DFT (r2SCAN) run on rock-salt lead selenide, at 4 GPa finished: cell volume per atom = 28 A^3/atom [measured: PbSe (Fm-3m) at ambient pressure: volume = 28.71 Å³/atom (diffraction)]
PET-MAD-S 1.6 (machine-learned potential) run on Ge3C [P-3m1] finished: cell volume per atom = 19 A^3/atom